First-principles data

Task: estimate the DFT-PBE result for BaCrSb$_{2}$ (space group I4/mmm) (remark: not the ground state).
Answer: volume 31 Å³ per atom

Q: What does DFT-PBEsol give for La$_{3}$TiAl$_{2}$O$_{9}$ (space group Cmmm)?
A: The volume is 11 Å³ per atom.

Q: What does DFT-PBE give for BaHgO$_{2}$ (space group P3$_{1}$21)?
A: The volume is 21 Å³ per atom.
In the lab, BaHgO2 (P6322) shows a volume of 20.59 Å³/atom (diffraction).

Q: What does MACE-MPA-0 (machine-learned potential) give for ZnAl (space group Cm) (under biaxial strain of -0.5% in the (001) plane)?
A: The volume is 16 Å³ per atom.

Q: What does DFT-PBEsol give for stannite copper zinc germanium selenide (space group I-42m) (under biaxial strain of +1.5% in the (001) plane)?
A: The volume is 22 Å³ per atom.
Experimentally, unstrained Cu2ZnGeSe4 (I-42m) has a volume of 21.73 Å³/atom (diffraction).

Task: estimate the PBE+D3(BJ) result for ZrPtS$_{4}$ (space group P2/c) (at 4 GPa).
Answer: volume 18 Å³ per atom

Q: What does DFT-PBEsol give for ordered AlP$_{0.25}$As$_{0.75}$ (space group Amm2)?
A: The volume is 22 Å³ per atom.

Task: estimate the PBE+U result for Ca$_{2}$Ni$_{9}$O$_{13}$ (space group C2/m).
Answer: volume 10 Å³ per atom

Q: What does DFT-r2SCAN give for chromium dihydride (CrH$_{2}$) (space group Fm-3m) (remark: not the ground state; doubtful)?
A: The volume is 7 Å³ per atom.

Q: What does AM05 give for B2 TiAu (space group Pm-3m)?
A: The volume is 17 Å³ per atom.
Experimentally, it has a volume of 17.23 Å³/atom (diffraction).

Task: estimate the DFT-PBEsol result for AgY3S3TeSe (space group P-6).
Answer: volume 36 Å³ per atom

Task: estimate the revPBE result for YAlO3 (space group R-3c).
Answer: volume 11 Å³ per atom
Experimentally, YAlO3 (P63/mmc) has a volume of 12.34 Å³/atom (diffraction).